Calculated properties

PBEsol run on orthorhombic ordered Ta₀.₅Nb₀.₅As (space group Pmm2) finished: calculated band gap = 0.00 eV
PBE+D3(BJ) run on monoclinic Bi₂Sb₄Se₂Te₇ (space group Cm), +3% biaxial strain in the (100) plane finished: calculated band gap = 0.26 eV
GLLB-SC run on hexagonal Tl₃Cl₂Br (space group P-6m2) finished: calculated band gap = 4.06 eV
TPSS run on trigonal Ga₃AlN₂P₂ (space group P3m1) finished: calculated band gap = 0.00 eV
PBE0@PBE run on orthorhombic ordered Hf₀.₅Zr₀.₅O₂ (space group Cmmm), -3% biaxial strain in the (001) plane, other dimensions held finished: calculated band gap = 6.66 eV
GW (G0W0@PBE) run on trigonal In₂GaAl₃N₆ (space group P3m1) finished: calculated band gap = 3.01 eV
r²SCAN+D4 run on orthorhombic Cu₂AlGaO₄ (space group Imm2), -0.5% biaxial strain in the (001) plane finished: calculated band gap = 1.85 eV [measured: unstrained CuAl0.5Ga0.5O2 (alloy, R-3m): band gap = 2.84 eV (optical absorption)]
LDA run on monoclinic InSc₅GaN₇ (space group Cm) finished: calculated band gap = 0.67 eV
r²SCAN+rVV10 run on CdI2-type HfSe₂, +1.5% biaxial strain in the (0001) plane, other dimensions held finished: calculated band gap = 0.91 eV [measured: unstrained HfSe2 (P-3m1): band gap = 1.1 eV]
PBEsol run on orthorhombic Ru₂SbS (space group Pmm2) finished: calculated band gap = 0.00 eV
HSE06@PBE run on rhombohedral CSi₃ (space group R3) finished: calculated band gap = 0.88 eV
HSE06 run on orthorhombic HfSi₂O₆ (space group C222), at 3 GPa finished: calculated band gap = 6.71 eV
HSE06@PBE run on orthorhombic Cs₂Au₂I₃Cl₃ (space group Fmm2), +2.4% uniaxial strain along [001] (remark: doubtful: the k-points may have missed a band edge, or a crossing of bands) finished: calculated band gap = 0.99 eV
r²SCAN+D3(BJ) run on monoclinic CsKGe₂Br₆ (space group Pm), -3% uniaxial strain along [100], other dimensions held finished: calculated band gap = 3.37 eV
PBEsol run on Mg4Ga2O7 (space group P63/mmc) finished: calculated band gap = 2.55 eV
HSE06 run on monoclinic AgCrO₂ (space group C2/m) finished: calculated band gap = 3.03 eV [measured: AgCrO2 (R-3m): band gap = 1.68 eV]